First-principles data

According to WC, Bi3Ba2KO9 in No. 164 has a formation energy from the elements of -1.63 eV per atom. According to PBE, Hg4SSe3 in Cm (remark: doubtful) has a formation energy from the elements of -0.17 eV per atom. At the PET-OMat-S (machine-learned potential) level, HfSiC2 in No. 156 shows an elastic modulus C44 of 13.34 GPa and a Poisson's ratio (Voigt–Reuss–Hill average) of 0.371. According to PBE, CdZnS2 in P-4m2 (+1% biaxial strain in the (110) plane, other dimensions held) (remark: doubtful) has a mean clamped-ion dielectric constant of 6.164 and a mean long-wavelength refractive index of 2.483. At the HSE06 level, orthorhombic germanium disulfide in No. 43 shows a calculated minimum direct energy gap of 3.518 eV. According to MACE-MPA-0 (machine-learned potential), PtRb2H6 in No. 225 (on the lattice of Cs2PtH6) has a Voigt–Reuss–Hill shear modulus of 5.21 GPa, a Young's modulus E in the Hill approximation of 13.09 GPa, an elastic modulus C11 of 20.70 GPa, an elastic modulus C12 of 3.12 GPa, an elastic modulus C44 of 3.61 GPa and a Poisson's ratio (Voigt–Reuss–Hill average) of 0.257. At the r2SCAN+D3(BJ) level, an isolated sheet of Ge3Si3P4As2 (+4% biaxial strain in its plane) shows a calculated minimum direct energy gap of 1.819 eV. According to revTPSS, YGe2 in No. 191 (remark: doubtful: it includes the strain energy of another functional's geometry) has a formation energy from the elements of -0.64 eV per atom. At the PBEsol level, half-Heusler BiCoZr (-0.75% uniaxial strain along [110]) shows a wavenumber of the lowest-lying optical phonon at the Brillouin zone centre (negative if imaginary) of 178.1 cm-1, a mean clamped-ion dielectric constant of 20.06 and a mean long-wavelength refractive index of 4.479. According to rev-vdW-DF2, ZnGa2 in Fm-3m has a formation energy from the elements of 0.03 eV per atom. According to PBE+D3, ZnCa2Ge in No. 69 has a formation energy from the elements of -0.46 eV per atom. At the PET-MAD-S 1.6 (machine-learned potential) level, OsSeTe in No. 31 shows a compression modulus of 127 GPa. At the PBE level, cubic zinc sulfide (-1.6% uniaxial strain along [110]) shows an E_strained − E_unstrained of 1.481 meV per atom and a uniaxial stress (+ tensile, − compressive) of -1.452 GPa. According to PBE+U, BiV3Ag2O8 in No. 13 has a mean atomic volume of 13.1 A^3/atom. According to LDA (VWN), aktashite (Hg3Cu6As4S12) has a calculated minimum direct energy gap of 0.151 eV. At the SevenNet-0 (machine-learned potential) level, La3YO6 in R-3 shows a mean atomic volume of 17.7 A^3/atom. At the MACE-MPA-0 (machine-learned potential) level, Bi2Rb3K3 in No. 187 shows a formation energy from the elements of -0.34 eV per atom. At the r2SCAN level, V2YLaO6 in No. 164 (spins ferromagnetic) shows a total magnetic moment per atom of 0.40 μ_B/atom. According to PBE+D3(BJ), PtWS3Te in No. 156 has a formation energy from the elements of -0.15 eV per atom. At the PET-OMAD-S (machine-learned potential) level, Sn2Si5Ge7 in No. 44 (Imm2 order with 43% unlike pairs) shows a mean atomic volume of 23.1 A^3/atom. According to MEAM (force field), hcp iridium (-3% biaxial strain in the (0001) plane) has an E_strained − E_unstrained of 76.47 meV per atom and an average in-plane stress (tensile positive) of -31.22 GPa. At the PBEsol level, face-centered cubic palladium shows a mean atomic volume of 14.6 A^3/atom. Experimentally, Pd (Fm-3m) has a volume of 14.75 Å³/atom (diffraction). According to HSE06, Ni2Rb3KO4 in No. 38 has a calculated band gap of 3.82 eV. According to optB88-vdW, In4PAs3 in No. 7 (remark: doubtful: it includes the strain energy of another functional's geometry) has an energy difference ΔE with respect to the Pmm2 ordered configuration of 0.057 meV per atom.